Calculated properties

With GGA-PBEsol, we obtain for the (100) face of La$_3$MgN (lanthanum magnesium nitride) (space group Pm$\bar{3}$m, #221) a surface energy of 0.8 J/m².

Calculations on NbNi$_6$Te$_2$ (niobium nickel telluride) (space group I$\bar{4}$m2, #119) with r²SCAN yield an average volume per atom of 16 Å³/atom.

Calculations on the (101) face of Ni-Ru-Ga compound NiRuGa$_2$ (space group P4/mmm, #123) (no spin) with r²SCAN yield a workfunction of 4.7 eV.

With r²SCAN, we obtain for the Dy-Ga-Al compound Dy$_2$Ga$_2$Al (space group C2/m, #12) (remark: 4f moments left out) a largest local moment of 0.12 μ_B, a saturation magnetization of 0.07 T and an absolute DOS spin polarization at E$_F$ of 21 %.

With r²SCAN, we obtain for ZnSiAsP (space group Cc, #9) a hydrogenic donor binding energy of 40.5 meV, a donor Bohr radius of 14.5 Å and a static dielectric constant for point-charge screening of 11.9.

With r²SCAN, we obtain for Cu$_5$Si$_2$S$_7$ (space group Cc, #9) a mass per unit volume of 4.07 g cm⁻³, an E$_{compound}$ − E$_{competing}$ phases of 8 meV per atom, an E$_{coh}$ of 4.08 eV/atom and a density of states at the Fermi level of 0.53 per eV per atom. Experiment gives Cu5Si2S7 (monoclinic) a density of 4.1 g/cm³.

Calculations on Ga$_3$AlN$_4$ (gallium aluminum nitride) (space group Pm, #6) with HSE06+D3 yield an average volume per atom of 11 Å³/atom.

Calculations on Mg2Ge3O8 (space group P4332) with HSE yield a calculated minimum vertical gap between the valence and conduction bands of 5.36 eV.

With r2SCAN+rVV10, we obtain for SrAuGa (space group Imm2) a formation energy from the elements of -0.7 eV/atom.

With r²SCAN, we obtain for the (201) surface of Sc3InS (space group Pnma) (remark: on the In side of (201), next to Sc) a dissociation barrier of adsorbed H$_2$ (r2SCAN) of 0.07 eV.

With r2SCAN+rVV10, we obtain for the (100) surface of BaLu2Te4 (space group Pnma) an E$_{vac}$ − E$_{CBM}$ (semilocal DFT) of 3.13 eV and a semilocal ionization energy of 4.12 eV.

With r2SCAN+rVV10, we obtain for neutral V$_{\mathrm{Cd}}$ in Mg$_2$HgCdSe$_4$ (magnesium mercury cadmium selenide) (space group I$\bar{4}$2m, #121) a ΔM$_{tot}$ per vacancy of 0.00 μ_B.

With r²SCAN, we obtain for the (211) surface of La3Ni3Sn4 (space group I-43d) (no spin) a surface energy of 1.0 J/m².

Calculations on Ba$_2$TiO$_4$ (barium orthotitanate) (space group P2$_1$/c, #14) with HSE yield a calculated electronic band gap of 5.8 eV.

Calculations on the Li-Ag-In compound LiAg$_4$In$_3$ (space group P$\bar{1}$, #2) with r²SCAN yield a formation energy from the elements of -0.1 eV/atom.

Calculations on the (111) face of Sr$_2$Cu$_3$O$_5$ (strontium copper oxide) (space group Cmmm, #65) with RPBE yield an adsorption energy of intact O$_2$ (RPBE) of -0.43 eV.

Calculations on Cu$_2$InGaTe$_4$ (copper indium gallium telluride) (space group I$\bar{4}$, #82) with r²SCAN yield a magnetic moment of 0.0 μ_B/atom.

With r²SCAN, we obtain for neutral V$_{\mathrm{Zn}}$ in Zn$_2$SiSe$_4$ (space group I$\bar{4}$, #82) (Zn-rich) a ΔE$_f$ of 3.0 eV.

Calculations on CsNdCdTe$_3$ (cesium neodymium cadmium telluride) (space group Cmcm, #63) with r2SCAN+rVV10 yield an average volume per atom of 38 Å³/atom. Measurements on it find a volume of 38.20 Å³/atom (293 K, diffraction).

With r²SCAN, we obtain for the Zr-Cd compound ZrCd (space group P4/nmm, #129) a mass per unit volume of 7.75 g cm⁻³, an E$_{compound}$ − E$_{competing}$ phases of 12 meV per atom, an E$_{coh}$ of 3.51 eV/atom and a density of states at the Fermi level of 0.70 per eV per atom.

Calculations on the (10-14) surface of MoNiP2 (space group P63/mmc) (no spin) with r²SCAN yield a workfunction of 5.0 eV.

With r²SCAN, we obtain for the (111) face of Co-Be compound CoBe$_3$ (space group P4/mmm, #123) a workfunction of 5.2 eV.

With r²SCAN, we obtain for HfTaN$_3$ (hafnium tantalum nitride) (space group Pnma, #62) a bulk modulus B of 277 GPa.

With HSE06 with independent particles, at long wavelengths, we obtain for paratellurite (tellurium dioxide) (wavelength: 589) a static refractive index (HSE06, independent-particle approximation) of 2.14 and a zero-frequency IPA birefringence from the HSE06 band structure of 0.098. As measured, it has a refractive index of 2.27 (at 633 nm) and a size of the birefringence of 0.16 (paratellurite, single crystal, at 589 nm).

With HSE, we obtain for Ba$_4$Fe$_4$O$_{11}$ (barium iron oxide) (space group Cmmm, #65) a calculated minimum vertical gap between the valence and conduction bands of 2.18 eV.

Calculations on U$_2$Ni$_{21}$B$_6$ (uranium nickel boride) (space group Fm$\bar{3}$m, #225) with r²SCAN yield a mass per unit volume of 10.04 g cm⁻³, an E$_{compound}$ − E$_{competing}$ phases of -23 meV per atom, an E$_{coh}$ of 5.33 eV/atom and a density of states at the Fermi level of 0.77 per eV per atom.

With r²SCAN, we obtain for RbNi$_2$F$_6$ (rubidium nickel fluoride) (space group Fd$\bar{3}$m, #227) a largest local moment of 1.34 μ_B, a saturation magnetization of 0.28 T, an absolute DOS spin polarization at E$_F$ of 100 % and an energy gain of the FM state over the most stable alternative spin configuration of 40 meV per magnetic atom.

Calculations on chalcopyrite cadmium tin phosphide (space group I$\bar{4}$2d, #122) with r2SCAN+rVV10 yield an average volume per atom of 25 Å³/atom.

With HSEsol, we obtain for Mg$_8$Hg$_{16}$Cd$_7$ZnS$_{32}$ (space group I$\bar{4}$2m, #121) an average volume per atom of 24 Å³/atom.

With r²SCAN, we obtain for the (100) face of Nd-Pt-Al compound NdPtAl$_3$ (space group I4mm, #107) a workfunction of 4.1 eV.

Calculations on Ag(C$_6$H$_6$)(ClO$_4$) (space group Cmcm, #63) with r2SCAN+rVV10 yield a formation energy from the elements of -0.1 eV/atom.

With r2SCAN+rVV10, we obtain for Hf$_3$Te$_4$ (hafnium telluride) (space group P6$_3$/m, #176) a mass per unit volume of 8.63 g cm⁻³, an E$_{compound}$ − E$_{competing}$ phases of 15 meV per atom, an E$_{coh}$ of 5.17 eV/atom and a density of states at the Fermi level of 0.33 per eV per atom.